Calculated properties

HSE06 run on Ba3SiO [P6_3/mmc, No. 194] finished: net magnetic moment = 0.0 μB per atom
r2SCAN+rVV10 with independent particles and HSE06's gap, at long wavelengths run on columbite MgNb2O6, gap: HSE06, wavelength: 589, thickness: 500 finished: long-wave refractive index by independent particles = 2.15, long-wave birefringence by independent particles = 0.103
r2SCAN+rVV10 run on Sn4Sb3 [R-3m, No. 166] finished: density = 6.87 g/cm³, energy above competing phases = 6 meV/atom, cohesive energy = 3.19 eV/atom, states at Fermi level = 0.31 per eV per atom
r2SCAN run on HoMgSn [I4/mmm, No. 139] finished: resistivity at 300 K = 24 μΩ cm
r2SCAN run on Bi2O3 [P-3m1, No. 164] finished: formation energy = -1.2 eV per atom [observed: Bi2O3 (P21/c): formation enthalpy -1.19 eV/atom]
r2SCAN+rVV10 run on TlInSn2S4 [C2/m, No. 12] finished: lowest optical vibration = 19 cm⁻¹, highest vibration at Γ, with the longitudinal shift = 298 cm⁻¹
r2SCAN run on NaCa2Mg5Pd2 [P4/mbm, No. 127] finished: density = 3.04 g/cm³, energy above competing phases = 53 meV/atom, cohesive energy = 2.53 eV/atom, states at Fermi level = 0.48 per eV per atom
r2SCAN run on NbW [Cmmm, No. 65] finished: volume = 17 Å³ per atom
r2SCAN+rVV10 run on Ba5CdC12O12N12 [R-3] finished: calculated band gap = 4.8 eV
HSE06 run on BaAgSb [P6_3/mmc, No. 194] finished: calculated band gap = 0.5 eV
HSE06 run on HgAs2O6 [P-31m, No. 162] finished: band gap by HSE06 = 2.64 eV
HSE06 run on PbTa2V2O11 [R-3m, No. 166] finished: calculated band gap = 4.1 eV [observed: PbTa2V2O11 (Cm): band gap 2.24 eV (powder, UV-vis diffuse reflectance)]
HSE06+D3 run on HgHCO3 [P-1, No. 2] finished: volume = 14 Å³ per atom
PBEsol with the coupling to phonons run on SrAuGe3 [I4mm, No. 107] finished: Sommerfeld coefficient γ = 4.55 mJ/(mol K²)
r2SCAN, for the best-conducting or the mean polarisation run on NaSb [P4/mmm, No. 123], wavelength: 288, thickness: 10 finished: energy of the lowest plasmon for the best-conducting or the mean polarisation = 3.67 eV
r2SCAN+rVV10, averaged at 300 K run on Ag3Hg2Ga3Se8 [P2] finished: mean hole mass = 1.24 mₑ
r2SCAN run on TeO2 [I2_12_12_1, No. 24] finished: formation energy = -0.8 eV per atom [observed: TeO2 (P41212): formation enthalpy -323.42 kJ/mol (298 K)]
PBE run on ZrCu4Al [F-43m, No. 216] finished: density = 7.27 g/cm³, energy above competing phases = 79 meV/atom, cohesive energy = 4.14 eV/atom, states at Fermi level = 0.60 per eV per atom
r2SCAN+D4 run on AlTe6I3 [R-3c, No. 167] finished: net magnetic moment = 0.0 μB per atom
G0W0 with spin-orbit coupling run on RbTl3(TeO3)2 [P21] finished: calculated band gap = 3.5 eV
r2SCAN+rVV10 run on KGeBrCl2 [P2_1/m, No. 11] finished: volume = 29 Å³ per atom
r2SCAN run on Li2MgPt4Zn [I41/amd] finished: formation energy = -0.7 eV per atom
r2SCAN run on PbHfO3 [Pna2_1, No. 33] finished: volume = 14 Å³ per atom [observed: PbHfO3 (Pbam): volume 14.10 Å³/atom (100 K, diffraction)]
HSE06 run on Li2BaGeSe4 [I-42m, No. 121] finished: calculated least direct gap = 2.30 eV, density = 4.34 g/cm³, energy above competing phases = -22 meV/atom [observed: band gap 2.4 eV (powder), density 4.431 g/cm³ (tetragonal, calculated from X-ray cell)]